First-principles data

| compound | symmetry | case | observed | functional | remark | V/N [Å³/atom] |
|---|---|---|---|---|---|---|
| HfZrMoTiO8 | P222 | +1.6% uniaxial strain along [010] | - | r2SCAN+D3(BJ) | - | 10.6 |
| Mn₅Ir | Cmmm | - | - | DFT-PBEsol | - | 11.5 |
| Sn₃SeTe₂ | I4/mmm | at 2 GPa | - | DFT-PBEsol | - | 28.5 |
| NaInS₂ | R3̄m | - | volume = 20.76 Å³/atom (diffraction) | SevenNet-l3i5 (machine-learned potential) | - | 21.6 |
| Sr₃Lu₂O₅Te | P4/mmm | - | - | DFT-HSE06 | - | 19.0 |
| Fe₃Au₂ | P4/mmm | - | - | DFT-PBEsol | - | 13.8 |
| Ba₂BiBr | R3̄m | - | - | DFT-PBEsol | - | 41.6 |
| Pb7Se6Te | C2/m | - | - | DFT-PBEsol | - | 29.1 |
| CoAu₂In₂ | P3m1 | - | - | DFT-HSE06 | doubtful | 19.9 |
| Nb₈Ru | I4/mmm | +1% uniaxial strain along [100] | - | DFT-r2SCAN | - | 17.4 |
| Ru₃CuGa₄ | R3̄m | at 12 GPa | - | MACE-MPA-0 (machine-learned potential) | - | 13.1 |
| GeCl2F3I | Cmce | at 0.5 GPa | - | HSE06+D3(BJ) | - | 22.2 |